PBEsol run on HgZn3Se4 [I-42m] (remark: without LO-TO splitting) finished: highest Γ-point phonon frequency = 228 cm-1
HSE06+D3(BJ) run on C₃₂H₃₄N₂O₂S₂ [P1̄, No. 2], 4.5 GPa finished: mean atomic volume = 7.4 A^3/atom [observed: C32H34N2O2S2 (P-1) at ambient pressure: volume = 9.44 Å³/atom (173 K, diffraction)]
WC run on intermetallic YLi₂Ga₂ [I4/mmm, No. 139] finished: DOS near EF (about ±0.2 eV) = 0.474 states/eV per atom
MACE-MPA-0 (machine-learned potential) run on Pd9Ni2Te [P4/mmm] (remark: without LO-TO splitting) finished: highest Γ-point phonon frequency = 207 cm-1
PBEsol+DMFT run on intermetallic Y₃Ni₂ZnAl₃ [P6̄2m, No. 189] finished: largest screened d-shell local moment in the paramagnetic phase = 0.045 μB, max. d-shell μ_inst = 1.007 μB, quasiparticle mass enhancement = 1.078
PBEsol run on intermetallic WNi₇ [P6̄m2, No. 187], uniaxial strain ε = +3% along [11̄00] finished: DOS near EF (about ±0.2 eV) = 1.010 states/eV per atom, strain energy per atom = 8.146 meV per atom, uniaxial tensile stress (negative in compression) = 7.946 GPa
LAK run on CsGeF₃ [R3c, No. 161] (remark: doubtful) finished: electron band mass = 1.04 m0
PBEsol run on FePd2Co5 [I4/mmm], at 1.5 GPa finished: DOS near EF (about ±0.2 eV) = 1.093 states/eV per atom, spin polarisation of the electronic states near the Fermi level = -68.85 %, maximum site-projected spin moment = 2.498 μB
r²SCAN run on K2HgSiTe4 [I-42m], -0.75% uniaxial strain along [001] finished: strain energy per atom = 0.316 meV per atom, uniaxial tensile stress (negative in compression) = -0.389 GPa
PBEsol run on W₂Hf₃C₅ (tungsten hafnium carbide) [R3̄m, No. 166], lattice fixed to that of W₂Ti₃C₅ finished: DOS near EF (about ±0.2 eV) = 0.283 states/eV per atom
CHGNet 0.3.0 (machine-learned potential) run on fluorite-type SiO₂ finished: mean atomic volume = 8.4 A^3/atom [observed: SiO2 (P3221): volume = 12.55 Å³/atom (diffraction)]
r²SCAN run on intermetallic TiVWCo₉ [R3m, No. 160] finished: formation energy = 0.00 eV per atom
LDA run on KLiInAs (potassium lithium indium arsenide) [R3m, No. 160] finished: direction-averaged hole mass mh (harmonic mean) = 0.442 m0
r²SCAN run on Hf₂ZrVN₄ (hafnium zirconium vanadium nitride) [Pmmm, No. 47], 6 GPa finished: longest V–neighbour distance in the first coordination sphere = 2.227 Å, relative volume change = -2.175 %
HSE06 run on PdSiS [Pca2₁, No. 29] finished: calculated min. direct gap = 1.268 eV
PET-OMat-S (machine-learned potential) run on ordered MnSi₀.₅Ge₀.₅ [P2₁, No. 4], +1.6% (001) biaxial strain finished: mean atomic volume = 12.9 A^3/atom